{"formula": "Ca2Zn3STe4", "sg": "R3m, No. 160", "xc": "MACE-MPA-0 (machine-learned potential)", "remark": "without LO-TO splitting", "maximum zone-center phonon frequency (no LO-TO splitting) [cm⁻¹]": 265}
{"formula": "K3Zn2F7", "sg": "I4/mmm", "case": "+2.4% biaxial strain in the (100) plane", "xc": "PBEsol", "remark": "without LO-TO splitting", "maximum zone-center phonon frequency (no LO-TO splitting) [cm⁻¹]": 443}
{"formula": "In2Ga2P3As", "sg": "Cmm2, No. 35", "xc": "PBEsol", "remark": "without LO-TO splitting", "maximum zone-center phonon frequency (no LO-TO splitting) [cm⁻¹]": 332}
{"formula": "RhNiCu2", "sg": "Pmm2, No. 25", "xc": "PET-OMat-S (machine-learned potential)", "remark": "without LO-TO splitting", "maximum zone-center phonon frequency (no LO-TO splitting) [cm⁻¹]": 248}
{"formula": "ZnPtH6", "sg": "R-3, No. 148", "xc": "PBEsol", "remark": "without LO-TO splitting", "maximum zone-center phonon frequency (no LO-TO splitting) [cm⁻¹]": 2111}
{"formula": "TiMoGeC3", "sg": "P3m1, No. 156", "xc": "r2SCAN", "remark": "without LO-TO splitting", "maximum zone-center phonon frequency (no LO-TO splitting) [cm⁻¹]": 766}
{"formula": "LiIO3 (lithium iodate)", "sg": "P6_3, No. 173", "case": "+1.6% biaxial strain parallel to (0001), zero out-of-plane strain", "xc": "PET-OMAD-S+D3(BJ) (machine-learned potential)", "remark": "without LO-TO splitting", "maximum zone-center phonon frequency (no LO-TO splitting) [cm⁻¹]": 729, "measured": "unstrained LiIO3 (P63): highest zone-centre phonon 848 cm⁻¹ (single crystal, E1 polar mode, Raman)"}
{"formula": "GaAl3P2Bi2", "sg": "R3m, No. 160", "case": "+1.5% biaxial strain parallel to (0001), zero out-of-plane strain", "xc": "MACE-MPA-0 (machine-learned potential)", "remark": "without LO-TO splitting", "maximum zone-center phonon frequency (no LO-TO splitting) [cm⁻¹]": 400}
{"formula": "FeRh2In", "sg": "P4/mmm", "case": "-4.5% uniaxial strain along [100], other dimensions held", "xc": "HSE06", "remark": "without LO-TO splitting", "maximum zone-center phonon frequency (no LO-TO splitting) [cm⁻¹]": 278}
{"formula": "Ge2In2STe4", "sg": "P-3m1, No. 164", "xc": "rVV10", "remark": "without LO-TO splitting", "maximum zone-center phonon frequency (no LO-TO splitting) [cm⁻¹]": 178}
{"formula": "Mg2PtAg", "sg": "P4/mmm", "xc": "PBEsol", "remark": "without LO-TO splitting", "maximum zone-center phonon frequency (no LO-TO splitting) [cm⁻¹]": 286}
{"formula": "Sr2Au3Pb", "sg": "R-3m, No. 166", "xc": "r2SCAN", "remark": "without LO-TO splitting", "maximum zone-center phonon frequency (no LO-TO splitting) [cm⁻¹]": 137}
{"formula": "BiSbO4 (bismuth antimonate)", "sg": "I4_1/a, No. 88", "xc": "PBEsol", "remark": "without LO-TO splitting", "maximum zone-center phonon frequency (no LO-TO splitting) [cm⁻¹]": 679, "measured": "BiSbO4 (C2/c): highest zone-centre phonon 783 cm⁻¹ (powder, Raman)"}
{"formula": "SnSi7", "sg": "Cm, No. 8", "case": "(001) plane strained biaxially by +1.6%", "xc": "r2SCAN", "remark": "without LO-TO splitting", "maximum zone-center phonon frequency (no LO-TO splitting) [cm⁻¹]": 493}
{"formula": "NaSr2InI2Br4", "sg": "P1, No. 1", "xc": "r²SCAN+D3(BJ)", "remark": "without LO-TO splitting", "maximum zone-center phonon frequency (no LO-TO splitting) [cm⁻¹]": 152}
{"formula": "Ag2TeI6", "sg": "P-31m, No. 162", "xc": "MACE-MPA-0+D3(BJ) (machine-learned potential)", "remark": "without LO-TO splitting", "maximum zone-center phonon frequency (no LO-TO splitting) [cm⁻¹]": 152}